DFT results

Q: What does PET-OMat-S (machine-learned potential) give for monoclinic NiSi (nickel monosilicide) [C2/m]?
A: The volume is 12.2 Å³ per atom.
In the lab, NiSi (Pnma) shows a volume of 12.15 Å³/atom (diffraction).

Task: estimate the PBEsol result for tetragonal Ra2ZrO4 [I4/mmm] (remark: without LO-TO splitting).
Answer: highest zone-center phonon 513 cm⁻¹

Task: estimate the r2SCAN+SOC result for tetragonal BaAu2InBi [I-4m2].
Answer: density of states within about 0.4 eV of the Fermi level 0.443 states/eV per atom

Q: What does MS-B86bl give for a neutral Ir vacancy (next to 4 Ir and 8 Rh) in Ir3Rh2 [I4/mmm] (25-atom cell)?
A: The density of states within about 0.4 eV of the Fermi level is 1.035 states/eV per atom.

Q: What does r2SCAN give for Nb2MoGe6 [C222]?
A: The density of states within about 0.2 eV of the Fermi level is 0.308 states/eV per atom.

Task: estimate the LDA result for the (11-20) surface of rhombohedral BaHfAs2 [R-3m] (thickness t = 10.0 Å) (remark: doubtful: it includes the strain energy of another functional's geometry).
Answer: surface energy 0.99 J/m²

Q: What does PBEsol give for the (111) surface of L12 MnPd3 [Pm-3m] (thickness t = 8.9 Å)?
A: The magnetic moment is 1.18 μB per atom.

Q: What does r2SCAN+D3(BJ) give for a neutral S vacancy (site 4 of 5) in TiMo3S5Se3 [Cm] (24-atom cell)?
A: The mean outward shift of the defect site's first shell of neighbours is -0.013 Å and the largest shift of a host atom is 0.050 Å.

Task: estimate the TASK result for the (10-10) surface of trigonal Ga3As2Sb [P31m] (thickness t = 18.5 Å).
Answer: ionization energy 4.80 eV

Q: What does MACE-MPA-0+D3(BJ) (machine-learned potential) give for a neutral O interstitial in KAlC2O6 [R-3] (40-atom cell, from the pure elements)?
A: The formation energy is 2.00 eV.

Q: What does HISS give for a (010)-oriented film of Pd6AuZn2 (film thickness ca. 11 Å, Miller indices {001} in the underlying tetragonal lattice, Ni substitution at the outermost Pd positions)?
A: The density of states within about 0.2 eV of the Fermi level is 0.268 states/eV per atom, the spin polarisation near the Fermi level is -5.39 % and the largest spin moment on one atom is 0.998 μB.

Q: What does HSE06 give for the (001) surface of orthorhombic Zr2TaGe6 [C222] (thickness t = 13.9 Å)?
A: The calculated band gap is 0.00 eV.

Q: What does r2SCAN give for a neutral Fe-on-Ga antisite (next to 5 Fe, 5 Ga and 2 Sc) in orthorhombic ScFe5Ga7 [Imm2] (simulation box of 26 atoms)?
A: The density of states within about 0.4 eV of the Fermi level is 0.455 states/eV per atom, the spin polarisation near the Fermi level is -10.93 %, the net spin moment of the cell is 24.88 μB and the largest spin moment on one atom is 2.788 μB.

Q: What does HISS+SOC give for SrLaSi4 [I-4m2]?
A: The density of states within about 0.2 eV of the Fermi level is 0.235 states/eV per atom.

Task: estimate the r2SCAN result for the (001) surface of tetragonal RuPt2 [I4/mmm] (thickness t = 11.7 Å).
Answer: work function 5.50 eV

Q: What does MACE-MPA-0 (machine-learned potential) give for trigonal NiCu3Al2 [P3m1]?
A: The elastic constant C44 is 41.82 GPa and the Poisson's ratio (Hill average) is 0.339.

Task: estimate the r2SCAN result for a neutral Hf vacancy in HfZrCSb [P-3m1] (32-atom cell).
Answer: density of states within about 0.4 eV of the Fermi level 0.452 states/eV per atom

Task: estimate the HISS result for the (100) surface of orthorhombic Sr2ZnPAs [Cmc21] (thickness t = 6.3 Å).
Answer: calculated smallest direct gap 0.904 eV

Q: What does HSE06 give for the (10-10) surface of hexagonal Mg3Y3Pt2Al [P-62m] (thickness t = 12.9 Å) (remark: doubtful)?
A: The density of states within about 0.2 eV of the Fermi level is 0.603 states/eV per atom.

Q: What does PBEsol give for monoclinic Ba5SrS5O [Cm]?
A: The volume is 29.1 Å³ per atom.

Q: What does r2SCAN give for the (010) surface of orthorhombic LaYPd2In4 [Amm2] (thickness t = 9.1 Å)?
A: The work function is 3.88 eV.

Task: estimate the HISS result for GdPd2In [Fm-3m].
Answer: magnetic moment 1.83 μB per atom

Q: What does vdW-DF3-opt2 give for the (010) surface of monoclinic Al2Si2O7 [C2/m] (thickness t = 8.1 Å)?
A: The ionization energy is 7.75 eV.

Q: What does HSE06 give for a neutral Sb vacancy in elpasolite Cs2NaSbCl6 (simulation box of 40 atoms) (remark: doubtful: two programs disagree under PBEsol)?
A: The calculated widest gap near the Fermi level is 2.869 eV and the net spin moment of the cell is 1 μB.

Task: estimate the PBEsol result for the (110) surface of FeCoNi4 [Pmm2] (6.0 Å film).
Answer: density of states within about 0.2 eV of the Fermi level 1.241 states/eV per atom and largest spin moment on one atom 2.861 μB

Q: What does r2SCAN+D3(BJ) give for an ultrathin sheet of monoclinic ordered MoSe1.5Te0.5 [P2/m] (2L)?
A: The cleavage energy is 0.45 J/m².

Task: estimate the r2SCAN result for the (010) surface of orthorhombic TiMoAl2 [Imm2] (thickness t = 10.5 Å).
Answer: work function 4.33 eV

Q: What does HSE06 give for a neutral Nb-on-Ni antisite in cubic NbCo4Ni [F-43m] (simulation box of 24 atoms) (remark: doubtful)?
A: The net spin moment of the cell is 29.51 μB.

Task: estimate the PBEsol result for Br replacing Te in kesterite Cu2ZnGeTe4 (1/16 substitution).
Answer: substitution energy -0.07 eV

Q: What does LDA (VWN) give for a (10-10)-oriented film of Y2Pt4InAl (approximately 8 Å thick)?
A: The density of states within about 0.2 eV of the Fermi level is 0.484 states/eV per atom.

Task: estimate the HSE12s result for La4BiAs2Te [P2/m].
Answer: volume 32.2 Å³ per atom

Task: estimate the r2SCAN result for Mg replacing Ti in tetragonal Ti2PdAl8 [P4/mmm] (1/8 substitution).
Answer: lattice constant a 4.094 Å, lattice constant c 10.58 Å, mean distance from the doped site to its 12 nearest neighbours 2.857 Å and change in volume per atom 0.871 %